[PBEsol] Au5AgSi (space group #123): second-order elastic constant C44 = 40.47 GPa, Voigt-Reuss-Hill Poisson ratio ν_VRH = 0.395, polycrystalline longitudinal sound velocity = 3.567 km/s, polycrystalline transverse sound velocity = 1.484 km/s, elastic-constant Debye temperature T_D = 193.9 K
[r2SCAN] YVO4 (space group I41/amd): second-order elastic constant C44 = 49.98 GPa, Voigt-Reuss-Hill Poisson ratio ν_VRH = 0.332, polycrystalline longitudinal sound velocity = 7.082 km/s, polycrystalline transverse sound velocity = 3.551 km/s, elastic-constant Debye temperature T_D = 500.0 K [measured: C44 = 48.2 GPa (zircon, 300 K, ultrasonic); YVO4 (I41/amd): Poisson's ratio = 0.33 (single crystal, Nd-doped)]
[PET-OMat-S (machine-learned potential)] YNiCuZn (space group #160): second-order elastic constant C44 = 25.79 GPa, Voigt-Reuss-Hill Poisson ratio ν_VRH = 0.322, polycrystalline longitudinal sound velocity = 4.278 km/s, polycrystalline transverse sound velocity = 2.190 km/s, elastic-constant Debye temperature T_D = 283.6 K
[MACE-MPA-0 (machine-learned potential)] LaLuScCd3 (space group #139): second-order elastic constant C44 = 38.36 GPa, Voigt-Reuss-Hill Poisson ratio ν_VRH = 0.312, polycrystalline longitudinal sound velocity = 3.391 km/s, polycrystalline transverse sound velocity = 1.773 km/s, elastic-constant Debye temperature T_D = 200.2 K
[PBEsol] InAl2AsSb2 (space group #156): second-order elastic constant C44 = 24.00 GPa, Voigt-Reuss-Hill Poisson ratio ν_VRH = 0.286, estimated Vickers hardness (empirical correlation) = 3.992 GPa, polycrystalline longitudinal sound velocity = 4.336 km/s, polycrystalline transverse sound velocity = 2.373 km/s, elastic-constant Debye temperature T_D = 257.3 K
[PET-OMat-S (machine-learned potential)] TiTaNbC3 (space group #99): second-order elastic constant C44 = 148.2 GPa, Voigt-Reuss-Hill Poisson ratio ν_VRH = 0.241, polycrystalline longitudinal sound velocity = 7.600 km/s, polycrystalline transverse sound velocity = 4.437 km/s, elastic-constant Debye temperature T_D = 659.0 K
[MACE-MPA-0 (machine-learned potential)] Sc4GaC2Sb (space group P-6m2): second-order elastic constant C44 = 48.72 GPa, Voigt-Reuss-Hill Poisson ratio ν_VRH = 0.238, polycrystalline longitudinal sound velocity = 5.802 km/s, polycrystalline transverse sound velocity = 3.404 km/s, elastic-constant Debye temperature T_D = 430.9 K
[rev-vdW-DF2] Pb3Sn3S2Se4 (space group #164): second-order elastic constant C44 = 43.62 GPa, Voigt-Reuss-Hill Poisson ratio ν_VRH = 0.254, polycrystalline longitudinal sound velocity = 3.639 km/s, polycrystalline transverse sound velocity = 2.090 km/s, elastic-constant Debye temperature T_D = 226.8 K